{"formula": "Mg3SSe2", "sg": "P3m1", "xc": "PBE", "volume [Å^3/atom]": 25.6}
{"formula": "NaLiAl2S4", "sg": "P3m1", "xc": "PBE", "volume [Å^3/atom]": 22.1}
{"formula": "Al3GaN4", "sg": "Pm-3m", "xc": "LDA", "volume [Å^3/atom]": 8.4}
{"formula": "Li8Na4HgPb3", "sg": "Pm-3m", "xc": "r2SCAN", "volume [Å^3/atom]": 21.1}
{"formula": "Sn2SiGeO8", "sg": "Immm", "xc": "PBEsol", "volume [Å^3/atom]": 10.4}
{"formula": "alpha-RbC2N3", "xc": "PET-MAD-S 1.6 (machine-learned potential)", "volume [Å^3/atom]": 18.0, "observed": "volume 18.06 Å³/atom (diffraction)"}
{"formula": "LaCu2Si2", "sg": "I4/mmm", "xc": "PBEsol", "volume [Å^3/atom]": 16.6}
{"formula": "ClF3", "sg": "Cmc21", "xc": "LDA", "volume [Å^3/atom]": 12.9, "observed": "ClF3 (P21/c): volume 16.09 Å³/atom (diffraction)"}
{"formula": "Ba2ZrTiO6", "sg": "Fm-3m", "xc": "PBE", "volume [Å^3/atom]": 14.2}
{"formula": "MnBi2Se2Te2", "sg": "R3m", "xc": "MACE-MPA-0+D3(BJ) (machine-learned potential)", "volume [Å^3/atom]": 28.2}
{"formula": "InBP2", "sg": "P-4m2", "xc": "MACE-MPA-0 (machine-learned potential)", "volume [Å^3/atom]": 18.0}
{"formula": "LiCa2Mg2B3N6", "sg": "Fmmm", "xc": "PBEsol", "volume [Å^3/atom]": 11.2}
{"formula": "TiSi", "sg": "Cmmm", "xc": "PET-OMAD-S (machine-learned potential)", "volume [Å^3/atom]": 14.1}
{"formula": "Sn3Ge5Si4C4", "sg": "Cm", "xc": "r2SCAN", "volume [Å^3/atom]": 16.6}
{"formula": "Cs3Sn2PbBr9", "sg": "P-3m1", "xc": "PBE", "volume [Å^3/atom]": 41.7}
{"formula": "In3Ga2", "sg": "I4/mmm", "xc": "PET-OMat-S (machine-learned potential)", "volume [Å^3/atom]": 24.5}
{"formula": "GaAlSbBi", "sg": "Cm", "xc": "PBE", "volume [Å^3/atom]": 31.7}
{"formula": "NbW3Se4Te4", "sg": "Pm", "xc": "optB88-vdW", "volume [Å^3/atom]": 24.7}
{"formula": "Al2SeS", "sg": "R3m", "xc": "PBE+D3(BJ)", "volume [Å^3/atom]": 22.9}
{"formula": "ZrSnSe4", "sg": "P2/m", "xc": "PBE+D3(BJ)", "volume [Å^3/atom]": 25.2}
{"formula": "zincblende TaC", "xc": "LDA", "volume [Å^3/atom]": 13.6, "observed": "TaC (Fm-3m): volume 11.04 Å³/atom (diffraction)"}
{"formula": "Sr6AlInN6", "sg": "P-6", "xc": "PET-OMat-S+D3(BJ) (machine-learned potential)", "volume [Å^3/atom]": 19.6}
{"formula": "MgAgN", "sg": "Pnma", "xc": "PBEsol", "volume [Å^3/atom]": 12.9}
{"formula": "YAs", "sg": "I4/mmm", "xc": "SevenNet-l3i5 (machine-learned potential)", "volume [Å^3/atom]": 24.9, "observed": "YAs (Fm-3m): volume 24.21 Å³/atom (diffraction)"}
{"formula": "Ti2WSi5Ge", "sg": "C2", "xc": "PET-OMAD-S (machine-learned potential)", "volume [Å^3/atom]": 13.9}
{"formula": "antiperovskite Ca3NSb", "xc": "r2SCAN", "volume [Å^3/atom]": 22.9, "observed": "volume 22.87 Å³/atom (diffraction)"}
{"formula": "YInAlGaO6", "sg": "R3", "xc": "SevenNet-l3i5+D3(BJ) (machine-learned potential)", "volume [Å^3/atom]": 11.3}
{"formula": "rock-salt ZrC", "sg": "Fm-3m", "xc": "PBE+rVV10L", "volume [Å^3/atom]": 13.0, "observed": "volume 12.98 Å³/atom (298 K, diffraction)"}
{"formula": "Sb3GaSeS3Te2", "sg": "Cm", "xc": "rev-vdW-DF2", "volume [Å^3/atom]": 26.6}
{"formula": "InGaScAlO6", "sg": "Cm", "xc": "MACE-MPA-0 (machine-learned potential)", "volume [Å^3/atom]": 11.7}
{"formula": "MgAl", "sg": "R-3m", "xc": "rev-vdW-DF2", "volume [Å^3/atom]": 20.0}
{"formula": "HfSnO4", "sg": "Pmma", "xc": "MACE-MPA-0 (machine-learned potential)", "volume [Å^3/atom]": 20.9}